Simulation summary

With DFT-r2SCAN, we obtain for TiV2Tc2Co [P-3m1] a formation energy per atom of -0.4 eV/atom.

Calculations on monoclinic Sr2ZnWO6 with PBE0 yield a calculated smallest valence-to-conduction band separation at the same k-point of 5.64 eV, a volumetric mass density of 6.91 g/cm3 and an E_compound − E_competing phases of -1 meV/atom.

Calculations on the (101) facet of Zr9S2 [I41/amd] with DFT-r2SCAN yield an E_surf of 1.7 J/m².

Calculations on the (1-10) facet of CsZn4Al5Te12 [P1] with r²SCAN+rVV10 yield an E_surf of 0.4 J/m².

Calculations on Rb4Ag2H3I4F5 [P1] with DFT-HSE06 yield a calculated smallest valence-to-conduction band separation at the same k-point of 3.79 eV and a calculated fundamental gap including spin–orbit effects of 3.52 eV.

With DFT-r2SCAN, we obtain for the (20-1) facet of FeCr2S4 [C2/m] (remark: on (20−1), next to Cr and S) an E_a(H2* dissociation, r2SCAN) of 1.07 eV, a DFT-r2SCAN reaction barrier for H2 dissociation starting from the free molecule and clean surface of 0.92 eV, a r2SCAN energy of H2 fragments coadsorbed on neighboring sites of 0.62 eV and a r2SCAN transition-state energy for H2 dissociation of 0.92 eV.

Calculations on Cr4Ge2O9Cl2 [P321] with r²SCAN+U+rVV10 yield a volumetric mass density of 3.67 g/cm3 and an E_compound − E_competing phases of 40 meV/atom.

Calculations on the (001) facet of CuHgTeI [Pmma] with r²SCAN+rVV10 yield an ionization energy of 5.3 eV.

Calculations on the (112) facet of LaNiIrAs2 [P4/nmm] (ISPIN = 1) with DFT-r2SCAN yield a WF of 3.9 eV.

Calculations on Cs2CaCl4 [I4/mmm] with DFT-r2SCAN yield a volumetric mass density of 2.97 g/cm3, an E_compound − E_competing phases of 0 meV/atom and a cohesive energy of 3.74 eV/atom.

Calculations on RuTaO4 [Cmmm] with DFT-r2SCAN yield a calculated bandgap of 0.0 eV.

Calculations on EuCuSb [P63/mmc] with r²SCAN+rVV10 yield a modulus of rigidity (G) of 39 GPa and a Young's modulus of 96 GPa.

With DFT-r2SCAN, we obtain for LaHfTaO6 [Pna21] a bulk modulus of 171 GPa.

With DFT-r2SCAN, we obtain for the (21-30) facet of wurtzite AlSb [P63mc] an E_surf of 0.6 J/m².

With r²SCAN+rVV10, we obtain for InSnAsO6 [P-31c] a volumetric mass density of 6.64 g/cm3, an E_compound − E_competing phases of 57 meV/atom and a cohesive energy of 4.63 eV/atom.

With DFT-HSE06, we obtain for NaBaScWO6 [F-43m] a formation energy per atom of -2.8 eV/atom.

Calculations on CuReO4 [Fd-3m] with r²SCAN+U yield a bulk modulus of 75 GPa. Measurements on CuReO4 (I41cd) find a bulk modulus of 26 GPa (295 K, synchrotron X-ray diffraction in a diamond anvil cell with helium).

With DFT-r2SCAN, we obtain for the (001) facet of TaMo2Ga2B4 [P42/mmc] an E_surf of 1.4 J/m².

With r²SCAN+U, we obtain for MnFeVSb2(PO4)6 [R3] a modulus of rigidity (G) of 46 GPa and a Young's modulus of 113 GPa.

Calculations on Ti8TaSi15O47N [P1] with DFT-PBEsol yield a volumetric mass density of 3.40 g/cm3 and an E_compound − E_competing phases of 44 meV/atom.

With DFT-HSE06, we obtain for Cs2MgI4 [I4/mmm] a calculated smallest valence-to-conduction band separation at the same k-point of 3.85 eV.

Calculations on ordered ZrGe0.125Si0.875 [Pm] with DFT-PBEsol yield a mean formation energy of a set of vacancies of 2.43 eV.

With DFT-r2SCAN, we obtain for the (110) facet of Co2FeAl [Fm-3m] (remark: on (110), N next to Co and Fe, H to Fe) a DFT-r2SCAN reaction barrier for NH3 dissociation starting from the free molecule and clean surface of 0.30 eV, an E_a(NH3* dissociation, r2SCAN) of 1.04 eV and a r2SCAN transition-state energy for NH3 dissociation of 0.3 eV.

Calculations on the (211) surface of FeRuRhGe [F-43m] with DFT-r2SCAN yield an E_surf of 2.0 J/m².